compound & space group & system & method & result & lab value \\
\hline
In4Ga4P3As5 & P3m1 & - & DFT (PBE) & lattice constant a 4.145 Å; lattice constant c 27.44 Å; density 4.904 g/cm³; mean distance to the nearest neighbour 2.505 Å & - \\
Hf$_2$ZrC$_3$ & Cmcm, no. 63 & -1.6% isotropic strain within the (001) plane & DFT (PBE) & lattice constant a 4.597 Å; lattice constant b 13.79 Å; lattice constant c 4.704 Å; density 10.78 g/cm³; mean distance to the nearest neighbour 2.294 Å; shortest distance from C to its first shell of neighbours 2.290 Å & - \\
Mg$_2$GeCrO$_5$ & P4/nmm, no. 129 & - & PBE+U & lattice constant a 6.630 Å; lattice constant c 4.854 Å & - \\
SrHfMo$_2$P$_6$ & Pma2, no. 28 & +0.5% isotropic strain within the (001) plane & DFT (PBEsol) & lattice constant a 5.761 Å; lattice constant b 5.124 Å; lattice constant c 11.79 Å; density 6.145 g/cm³; mean distance to the nearest neighbour 2.483 Å; shortest distance from Sr to its first shell of neighbours 2.969 Å & - \\
Pb2ZrTiO6 & Pmm2 & +1% biaxial strain in the (010) plane & DFT (PBEsol) & lattice constant a 4.048 Å; lattice constant b 7.878 Å; lattice constant c 4.308 Å; density 7.850 g/cm³; mean distance to the nearest neighbour 2.034 Å; shortest distance from Pb to its first shell of neighbours 2.470 Å & - \\
RhCo$_3$ & P2$_1$/m, no. 11 & -3% isotropic strain within the (100) plane & DFT (LDA) & lattice constant a 6.051 Å; lattice constant b 2.452 Å; lattice constant c 5.722 Å; density 10.96 g/cm³; mean distance to the nearest neighbour 2.385 Å; shortest distance from Rh to its first shell of neighbours 2.392 Å & - \\
InGaN$_2$ & P3m1, no. 156 & - & DFT (PBEsol) & lattice constant a 3.350 Å; lattice constant c 10.99 Å; density 6.609 g/cm³; mean distance to the nearest neighbour 2.009 Å; shortest distance from N to its first shell of neighbours 1.927 Å; longest distance from N to its first shell of neighbours 2.168 Å & - \\
MnFePt$_3$Ni$_3$ & P$\bar{4}$m2, no. 115 & - & DFT (PBE) & lattice constant a 3.748 Å; lattice constant c 7.556 Å; density 13.64 g/cm³; mean distance to the nearest neighbour 2.602 Å; shortest distance from Mn to its first shell of neighbours 2.650 Å; longest distance from Mn to its first shell of neighbours 2.742 Å & - \\
Zn$_2$AsF & R3m, no. 160 & external pressure of 10 GPa & DFT (PBEsol) & lattice constant a 4.129 Å; lattice constant c 11.37 Å; density 6.666 g/cm³; mean distance to the nearest neighbour 2.181 Å; shortest distance from As to its first shell of neighbours 2.372 Å; longest distance from As to its first shell of neighbours 2.401 Å & - \\
Si$_7$Ge$_3$Sn$_4$ & R3m, no. 160 & external pressure of 3 GPa & DFT (r2SCAN) & lattice constant a 4.030 Å; lattice constant c 70.28 Å; density 4.483 g/cm³; mean distance to the nearest neighbour 2.442 Å; shortest distance from Si to its first shell of neighbours 2.338 Å; longest distance from Si to its first shell of neighbours 2.555 Å & - \\
TiTaCo$_3$Al$_3$ & Pmm2, no. 25 & external pressure of 6 GPa & DFT (PBEsol) & lattice constant a 3.585 Å; lattice constant b 3.762 Å; lattice constant c 7.607 Å; density 7.875 g/cm³; mean distance to the nearest neighbour 2.531 Å; shortest distance from Ta to its first shell of neighbours 2.606 Å & - \\
ZrNbC$_2$ & R$\bar{3}$m, no. 166 & [0001] axis strained uniaxially by -1.5% & DFT (PBE) & lattice constant a 3.247 Å; lattice constant c 15.68 Å; density 7.243 g/cm³; mean distance to the nearest neighbour 2.269 Å; shortest distance from C to its first shell of neighbours 2.252 Å; longest distance from C to its first shell of neighbours 2.320 Å & - \\
GeSiO4 & Fmmm & at 6 GPa & DFT (PBE) & lattice constant a 5.436 Å; lattice constant b 12.71 Å; lattice constant c 13.29 Å; density 2.383 g/cm³; mean distance to the nearest neighbour 1.644 Å; shortest distance from O to its first shell of neighbours 1.610 Å & - \\
LiGdOS & P4/nmm, no. 129 & -1% isotropic strain within the (001) plane & DFT (PBE) & lattice constant a 3.841 Å; lattice constant c 8.684 Å; density 5.503 g/cm³; mean distance to the nearest neighbour 2.341 Å; shortest distance from S to its first shell of neighbours 2.421 Å; longest distance from S to its first shell of neighbours 2.421 Å & - \\
Sn$_2$SbS$_2$I$_3$ & Cmcm, no. 63 & +2% isotropic strain within the (010) plane & rev-vdW-DF2 & lattice constant a 4.365 Å; lattice constant b 13.84 Å; lattice constant c 16.35 Å; density 5.404 g/cm³; mean distance to the nearest neighbour 2.915 Å; shortest distance from S to its first shell of neighbours 2.631 Å & Sn2SbS2I3 (Cmcm): a = 4.272, b = 14.075, c = 16.46 Å (powder X-ray diffraction, on the paper's own axes); unstrained Sn2SbS2I3 (orthorhombic, Cmcm): density = 5.44 g/cm³ (X-ray density) \\
Bi$_4$PO$_4$I & C2/m, no. 12 & +1% isotropic strain within the (010) plane & DFT (PBEsol) & lattice constant a 12.82 Å; lattice constant b 3.833 Å; lattice constant c 8.234 Å; density 8.995 g/cm³; mean distance to the nearest neighbour 2.413 Å; shortest distance from Bi to its first shell of neighbours 2.209 Å & - \\
MoSiC$_2$ & P6$_3$mc, no. 186 & external pressure of 6 GPa & DFT (PBE) & lattice constant a 3.084 Å; lattice constant c 11.09 Å; density 5.380 g/cm³; mean distance to the nearest neighbour 1.919 Å; mean distance from the Mo site to its 4 nearest neighbours 2.039 Å & - \\
YCuSe$_2$ & P2$_1$/c, no. 14 & -3% isotropic strain within the (100) plane & DFT (PBEsol) & lattice constant a 6.672 Å; lattice constant b 7.008 Å; lattice constant c 6.768 Å; density 6.548 g/cm³; mean distance to the nearest neighbour 2.499 Å; shortest distance from Se to its first shell of neighbours 2.393 Å & unstrained YCuSe2 (trigonal, P-3): density = 5.57 g/cm³ (X-ray) \\
Ni$_8$CO & P4/mmm, no. 123 & - & DFT (PBEsol) & lattice constant a 3.700 Å; lattice constant c 7.382 Å; density 8.177 g/cm³; mean distance to the nearest neighbour 1.979 Å; shortest distance from C to its first shell of neighbours 1.782 Å; longest distance from C to its first shell of neighbours 1.850 Å & - \\
ZrSnS3Se & P3m1 & -1.5% uniaxial strain along [1-100] & PBE+D3(BJ) & lattice constant a 3.641 Å; lattice constant c 11.67 Å; density 4.728 g/cm³; mean distance to the nearest neighbour 2.576 Å; shortest distance from S to its first shell of neighbours 2.541 Å; longest distance from S to its first shell of neighbours 2.587 Å & - \\
Ti$_3$Co$_2$NiSi$_3$ & Amm2, no. 38 & +2.25% isotropic strain within the (001) plane & DFT (PBE) & lattice constant a 3.787 Å; lattice constant b 10.68 Å; lattice constant c 5.975 Å; density 5.560 g/cm³; mean distance to the nearest neighbour 2.417 Å; shortest distance from Ti to its first shell of neighbours 2.578 Å & - \\
double perovskite MgLa$_2$TiO$_6$ & - & - & DFT (PBE) & lattice constant a 5.578 Å; lattice constant b 5.649 Å; lattice constant c 9.674 Å; density 5.939 g/cm³; mean distance to the nearest neighbour 2.073 Å; β of the conventional cell 125.1 ° & a = 5.564 Å (powder XRD, on the paper's own axes) \\
Zr$_2$GeSiO$_8$ & I$\bar{4}$, no. 82 & [001] axis strained uniaxially by -1.2% & DFT (PBEsol) & lattice constant a 4.820 Å; lattice constant c 10.38 Å; density 5.665 g/cm³; mean distance to the nearest neighbour 1.790 Å; shortest distance from Ge to its first shell of neighbours 1.771 Å; longest distance from Ge to its first shell of neighbours 1.771 Å & - \\
AlBN2 & P3m1 & +1.5% biaxial strain in the (0001) plane & DFT (r2SCAN) & lattice constant a 2.884 Å; lattice constant c 18.60 Å; density 3.262 g/cm³; mean distance to the nearest neighbour 1.671 Å; shortest distance from N to its first shell of neighbours 1.515 Å; longest distance from N to its first shell of neighbours 1.887 Å & - \\
AuAg$_2$CuIn & R3m, no. 160 & external pressure of 6 GPa & DFT (r2SCAN) & lattice constant a 2.943 Å; lattice constant c 33.20 Å; density 11.82 g/cm³; mean distance to the nearest neighbour 2.733 Å; shortest distance from In to its first shell of neighbours 2.705 Å; longest distance from In to its first shell of neighbours 2.943 Å & - \\
SiC$_3$ & P$\bar{4}$m2, no. 115 & +4.5% isotropic strain within the (001) plane & DFT (PBEsol) & lattice constant a 2.908 Å; lattice constant c 4.017 Å; density 3.135 g/cm³; mean distance to the nearest neighbour 1.731 Å; shortest distance from C to its first shell of neighbours 1.692 Å; longest distance from C to its first shell of neighbours 1.850 Å & - \\
Cs$_2$PbF$_6$ & Fm$\bar{3}$m, no. 225 & - & DFT (r2SCAN) & lattice constant a 9.218 Å; density 4.977 g/cm³; mean distance to the nearest neighbour 2.345 Å; shortest distance from Pb to its first shell of neighbours 2.081 Å; longest distance from Pb to its first shell of neighbours 2.081 Å & - \\
Ti$_2$InN MAX phase & - & - & DFT (PBEsol) & lattice constant a 3.054 Å; lattice constant c 13.89 Å; density 6.645 g/cm³; mean distance to the nearest neighbour 2.298 Å; shortest distance from N to its first shell of neighbours 2.079 Å; longest distance from N to its first shell of neighbours 2.079 Å & a = 3.077, c = 14.021 Å (powder, X-ray diffraction), density = 6.54 g/cm³ (hexagonal, X-ray density) \\
LaPb$_2$TaO$_6$ & C2/m, no. 12 & +2.4% isotropic strain within the (001) plane & DFT (r2SCAN) & lattice constant a 10.31 Å; lattice constant b 6.045 Å; lattice constant c 6.140 Å; density 8.781 g/cm³; mean distance to the nearest neighbour 2.152 Å; shortest distance from Ta to its first shell of neighbours 1.986 Å & - \\
In4AlGaPAs5 & Cm & - & DFT (PBEsol) & lattice constant a 18.25 Å; lattice constant b 4.180 Å; lattice constant c 8.343 Å; density 5.153 g/cm³; mean distance to the nearest neighbour 2.524 Å; β of the conventional cell 103.2 ° & - \\
MgZrOs$_2$C$_4$ & P4mm, no. 99 & - & DFT (PBE) & lattice constant a 3.669 Å; lattice constant c 7.295 Å; density 9.198 g/cm³; mean distance to the nearest neighbour 1.776 Å; shortest distance from Mg to its first shell of neighbours 2.127 Å; longest distance from Mg to its first shell of neighbours 2.127 Å & - \\
Ti$_2$CN & P3m1, no. 156 & [0001] axis strained uniaxially by +2.4% & DFT (PBE) & lattice constant a 3.021 Å; lattice constant c 15.24 Å; density 5.035 g/cm³; mean distance to the nearest neighbour 2.143 Å; shortest distance from Ti to its first shell of neighbours 2.131 Å; longest distance from Ti to its first shell of neighbours 2.187 Å & - \\